## rhombohedral TaCsF6 in R-3, No. 148
r²SCAN results
remark: without LO-TO splitting
highest optical phonon frequency at Γ: 684 1/cm

## K2SeO3 in P-3
r²SCAN results
remark: without LO-TO splitting
highest optical phonon frequency at Γ: 819 1/cm

## monoclinic USb2O6 in C2/m, No. 12
r2SCAN+rVV10 results
remark: without LO-TO splitting
highest optical phonon frequency at Γ: 803 1/cm

## tetragonal InHg2LiTe4 in I-42m, No. 121
PBEsol results
remark: without LO-TO splitting
highest optical phonon frequency at Γ: 321 1/cm

## NaLiRa2F6 in Fm-3m
r2SCAN+rVV10 results
remark: without LO-TO splitting
highest optical phonon frequency at Γ: 415 1/cm

## cubic YLiK2F6 in Fm-3m, No. 225
HSE06 results
remark: without LO-TO splitting
highest optical phonon frequency at Γ: 505 1/cm

## tetragonal PbLi2GeS4 in I-42m, No. 121
r²SCAN results
remark: without LO-TO splitting
highest optical phonon frequency at Γ: 391 1/cm

## HfS2 in I41/amd
r2SCAN+rVV10 results
remark: without LO-TO splitting
highest optical phonon frequency at Γ: 345 1/cm
lab value: HfS2 (1T, P-3m1): highest zone-centre phonon = 340.2 cm⁻¹ (300 K, Raman scattering)

## monoclinic CaKBO3 in C2/m, No. 12
r²SCAN results
remark: without LO-TO splitting
highest optical phonon frequency at Γ: 1199 1/cm

## cubic CoBaNaH6 in F-43m, No. 216
r²SCAN results
remark: without LO-TO splitting
highest optical phonon frequency at Γ: 1799 1/cm

## monoclinic In5TlS6 in P21/m, No. 11
r2SCAN+rVV10 results
remark: without LO-TO splitting
highest optical phonon frequency at Γ: 330 1/cm

## rhombohedral PtBa4Se3 in R-3m, No. 166
r2SCAN+rVV10 results
remark: without LO-TO splitting
highest optical phonon frequency at Γ: 167 1/cm

## monoclinic Ti2MgCaO6 in P21/m, No. 11
r²SCAN results
remark: without LO-TO splitting
highest optical phonon frequency at Γ: 803 1/cm

## rhombohedral Zr2MgCaN4 in R3m, No. 160
r²SCAN results
remark: without LO-TO splitting
highest optical phonon frequency at Γ: 747 1/cm

## αII-VO5P
r²SCAN results
remark: without LO-TO splitting
highest optical phonon frequency at Γ: 1170 1/cm

## Li2SrSiO4 in P3121
r²SCAN results
remark: without LO-TO splitting
highest optical phonon frequency at Γ: 965 1/cm

## tetragonal LiF in P42/mnm, No. 136
r2SCAN+rVV10 results
remark: without LO-TO splitting
highest optical phonon frequency at Γ: 623 1/cm
lab value: LiF (Fm-3m): highest zone-centre phonon = 305.2 cm⁻¹

## rhombohedral TlNaCl3 in R3, No. 146
r2SCAN+rVV10 results
remark: without LO-TO splitting
highest optical phonon frequency at Γ: 263 1/cm

## orthorhombic Mo3Sc2O12
r²SCAN results
remark: without LO-TO splitting
highest optical phonon frequency at Γ: 1007 1/cm

## RbNaZrSe3 in C2/c
r2SCAN+rVV10 results
remark: without LO-TO splitting
highest optical phonon frequency at Γ: 293 1/cm

## BiH3F6 in R3
HSE06 results
remark: without LO-TO splitting
highest optical phonon frequency at Γ: 2813 1/cm

## monoclinic FeGeS in P21/c, No. 14
r²SCAN results
remark: without LO-TO splitting
highest optical phonon frequency at Γ: 419 1/cm

## trigonal TeS in P3221, No. 154
r2SCAN+D4 results
remark: without LO-TO splitting
highest optical phonon frequency at Γ: 303 1/cm

## monoclinic Mg2SrBaS4 in Cm, No. 8
r2SCAN+rVV10 results
remark: without LO-TO splitting
highest optical phonon frequency at Γ: 408 1/cm

## TlGeSbTe3 in P3m1
r2SCAN+rVV10 results
remark: without LO-TO splitting
highest optical phonon frequency at Γ: 166 1/cm

## monoclinic AlKSi2O6 in C2, No. 5
r²SCAN results
remark: without LO-TO splitting
highest optical phonon frequency at Γ: 1165 1/cm

## rhombohedral SnBi2Te4 in R-3m, No. 166
r2SCAN+rVV10 results
remark: without LO-TO splitting
highest optical phonon frequency at Γ: 143 1/cm
lab value: highest zone-centre phonon = 131 cm⁻¹ (single crystal, Raman at 514 nm)

## rhombohedral perovskite CsGeI3
r2SCAN+rVV10 results
remark: without LO-TO splitting
highest optical phonon frequency at Γ: 134 1/cm

## trigonal RbScS2O8 in P-3, No. 147
r²SCAN results
remark: without LO-TO splitting
highest optical phonon frequency at Γ: 1289 1/cm

## trigonal TlCsCO3 in P3m1, No. 156
r²SCAN results
remark: without LO-TO splitting
highest optical phonon frequency at Γ: 1390 1/cm

## monoclinic PbGe2S3 in P21/c, No. 14
r2SCAN+rVV10 results
remark: without LO-TO splitting
highest optical phonon frequency at Γ: 329 1/cm

## NbRuAs in F-43m
r²SCAN results
remark: without LO-TO splitting
highest optical phonon frequency at Γ: 243 1/cm